DFT results

Ba$_2$ZrTiO$_6$ (No. 225), neutral fluorine interstitial, 30-atom cell
functional: DFT-PBEsol
total spin magnetic moment of the cell: 1 μB
maximum atom-resolved spin moment: 0.493 μB

AgInGa$_2$ (No. 123), lithium atom occupying a silver lattice site, 1 in 8
functional: DFT-HSE06
DOS within ~0.4 eV of E$_F$: 0.330 states/eV per atom

K$_4$NaAt$_5$(11-20) (No. 166), 7.5 Å film
functional: r²SCAN+rVV10
ionisation energy: 5.19 eV

ThIrSi$_3$(100) (No. 107), 4.2 Å film
functional: PET-OMat-S (machine-learned potential)
surface energy σ: 1.35 J m-2

MoIr$_5$ (No. 12)
functional: DFT-r2SCAN
V/N: 14.4 A^3/atom

Al6B2N2As5P (P1)
functional: DFT-r2SCAN
enthalpy of formation: -0.40 eV per atom

FeAl(110) (No. 74), 9.6 Å film
functional: DFT-PBEsol
surface energy σ: 2.37 J m-2

trirutile NiTa$_2$O$_6$
functional: r²SCAN+rVV10
calculated maximum gap around the Fermi energy: 2.375 eV
calculated highest occupied to lowest unoccupied eigenvalue gap: 2.375 eV

WC-type RuB, bismuth atom occupying a ruthenium lattice site, 1 in 18
functional: DFT-r2SCAN
substitution energy E$_{sub}$: 6.82 eV

UAu$_2$Al$_2$ (No. 67), lanthanum atom occupying a uranium lattice site, 1 in 6
functional: DFT-PBEsol
remark: not the ground state
DOS within ~0.4 eV of E$_F$: 1.483 states/eV per atom
spin polarisation near the Fermi level: 63.39 %
total spin magnetic moment of the cell: 12.07 μB
maximum atom-resolved spin moment: 2.247 μB

SrGeN$_2$(001) (No. 14), 13.1 Å film
functional: DFT-PBEsol
surface energy σ: 1.23 J m-2

Bi$_2$Sb$_2$Se$_3$Te$_3$, neutral bismuth antisite on the tellurium site (3-fold site) in a sheet, 20-atom cell
functional: DFT-HSE06
remark: doubtful
ionisation energy: 5.12 eV

Sb$_3$Te$_2$Se$_2$(110) (No. 12), 12.2 Å film
functional: HISS
DOS within ~0.2 eV of E$_F$: 0.208 states/eV per atom

Sc4S5Se (C2/m), (010) surface, 3.7 Å film
functional: N12-SX
ionisation energy: 6.63 eV

ZrRuAl (No. 157), cadmium atom occupying an aluminum lattice site, 1 in 9
functional: optB88-vdW
DOS within ~0.4 eV of E$_F$: 0.704 states/eV per atom

LaZnSi (No. 194), neutral lanthanum-site vacancy, 24-atom cell
functional: DFT-r2SCAN
mean radial displacement of the defect's first coordination shell (positive outward): 0.018 angstrom
maximum atomic displacement in the host lattice: 0.098 angstrom

BaPt$_2$In(11-20) (No. 166), 4.6 Å film
functional: AM05
remark: doubtful: it includes the strain energy of another functional's geometry
surface energy σ: 0.97 J m-2

MoMn2Ga (Fm-3m), (110) surface, 8.2 Å film
functional: BEEF-vdW
remark: doubtful: it includes the strain energy of another functional's geometry
surface energy σ: 1.76 J m-2

cubic SrTiO3 (Pm-3m), Ir substituting for Ti, 1 in 8
functional: DFT-PBEsol
substitution energy E$_{sub}$: 7.64 eV

elpasolite Cs$_2$NaErCl$_6$, lanthanum atom occupying an erbium lattice site, 1 in 4
functional: SOGGA
remark: doubtful: the cells may be in different spin or electronic states, so their differences needn't come from the stated change
DOS within ~0.4 eV of E$_F$: 0.321 states/eV per atom

CsKS (No. 62)
functional: SevenNet-l3i5 (machine-learned potential)
V/N: 36.2 A^3/atom

SrIr$_2$Si$_2$ (No. 139)
functional: mBEEF
DOS within ~0.4 eV of E$_F$: 0.263 states/eV per atom

SnGe$_2$(100) (No. 12), 6.3 Å film, hydrogen-capped
functional: DFT-r2SCAN
EA: 3.74 eV

In4NP2As (Cm), (010) surface, 8.0 Å film
functional: DFT-r2SCAN
ionisation energy: 5.38 eV

Si$_3$GeS$_4$Se$_4$ (No. 1)
functional: SevenNet-l3i5+D3(BJ) (machine-learned potential)
G$_{VRH}$: 9.15 GPa
Young's modulus (Voigt–Reuss–Hill average): 22.83 GPa
highest Γ-point phonon frequency of the simulation cell: 554.9 cm^-1
enthalpy of mixing ΔH$_{mix}$ from the P21/c end members SiSSe and GeSSe: 1.638 meV per atom
Hill-averaged Poisson ratio: 0.248

Fe$_3$Si (No. 225)
functional: DFT (LDA)
DOS within ~0.4 eV of E$_F$: 1.023 states/eV per atom
spin polarisation near the Fermi level: 28.53 %
maximum atom-resolved spin moment: 2.350 μB
experimental value: ordered moment 1.2 μB (for Fe)

1T-TiSe$_2$, tin atom occupying a selenium lattice site, 1 in 18
functional: TPSS
DOS within ~0.4 eV of E$_F$: 0.526 states/eV per atom

Ba$_2$SrNb$_2$O$_8$ (No. 166)
functional: DFT-PBEsol
CBM effective mass: 0.43 m_e

CaCoNiGe$_2$ (No. 119), neutral germanium interstitial, 25-atom cell, from the pure elements
functional: DFT-HSE06
remark: doubtful: it includes the strain energy of another functional's geometry
energy of formation: 2.98 eV

Mg$_2$RhIn (No. 63)
functional: DFT-r2SCAN
DOS within ~0.4 eV of E$_F$: 0.411 states/eV per atom
enthalpy of mixing ΔH$_{mix}$ from the P63/mmc end members Rh$_3$In and Mg$_3$In: -247.3 meV per atom

Cs$_3$Rb$_2$CuSb$_2$(11-20) (No. 166), 12.5 Å film
functional: DFT-PBEsol
calculated lowest direct bandgap: 0.443 eV

Ni2SeS3 (P-3m1)
functional: rVV10
elastic constant C$_{33}$: 57.40 GPa
elastic constant C$_{44}$: 15.95 GPa
Hill-averaged Poisson ratio: 0.299